NiNb (space group P2_1/m, no. 11) was studied in AM05, where its energy of formation equals -0.2 eV per atom. When Nb6.5Ni6.5 (alloy, R-3m) is measured, the formation enthalpy is -293.8 kJ/mol (calorimetry).